First-principles data

* InSbPAs (space group Pmm2): PBE+D3(BJ) density of states within about 0.2 eV of the Fermi level 0.290 states/eV per atom
* W4MoN5 (space group P-6m2), +2% uniaxial strain along [0001]: DFT-PBEsol lattice constant a 2.830 Å, lattice constant c 14.64 Å, density 14.74 g/cm³, mean distance to the nearest neighbour 2.181 Å, shortest distance from N to its first shell of neighbours 2.151 Å, longest distance from N to its first shell of neighbours 2.231 Å
* wurtzite GaN (space group P63mc), +2.4% biaxial strain in the (10-10) plane, other dimensions held: GW (G₀W₀@PBEsol) theoretical band gap 2.3 eV; vs lab value: unstrained GaN (wurtzite, P63mc): band gap 3.5 eV (300 K)
* fluorite-type CuAl₂: DFT-PBE volume 16 Å³/atom; vs lab value: CuAl2 (I4/mcm): volume 14.96 Å³/atom (diffraction)